rock-salt zirconium monocarbide by BEEF-vdW → effective isotropic shear modulus μ 162 GPa, isotropic Young's modulus 392 GPa, effective isotropic Poisson ratio 0.205, single-crystal elastic constant C11 463 GPa, single-crystal elastic constant C12 101 GPa, single-crystal elastic constant C13 101 GPa; vs lab value: shear modulus 173 GPa (298 K), Young's modulus 390 GPa (cubic, 300 to 700 K), Poisson's ratio 0.196 (cubic, polycrystal, 293 K), C11 472 GPa (cubic, single crystal, 298 K), C12 98.7 GPa (cubic, single crystal, 298 K)
cubic FeO4V2 by BEEF-vdW → effective isotropic shear modulus μ 35.0 GPa, isotropic Young's modulus 98.3 GPa, effective isotropic Poisson ratio 0.406, single-crystal elastic constant C11 204 GPa, single-crystal elastic constant C12 159 GPa, single-crystal elastic constant C13 159 GPa
rhombohedral lanthanum aluminum oxide [R-3c, no. 167] by revTPSS → effective isotropic shear modulus μ 109 GPa, isotropic Young's modulus 275 GPa, effective isotropic Poisson ratio 0.264, single-crystal elastic constant C11 345 GPa, single-crystal elastic constant C12 139 GPa, single-crystal elastic constant C13 97.5 GPa; vs lab value: C11 337 GPa (Brillouin scattering and ultrasound), C12 151 GPa (Brillouin scattering and ultrasound), C13 93 GPa (Brillouin scattering and ultrasound)
stolzite (lead(II) tungstate) by AM05 → effective isotropic shear modulus μ 24.4 GPa, isotropic Young's modulus 65.5 GPa, effective isotropic Poisson ratio 0.341, single-crystal elastic constant C11 106 GPa, single-crystal elastic constant C12 62.2 GPa, single-crystal elastic constant C13 49.0 GPa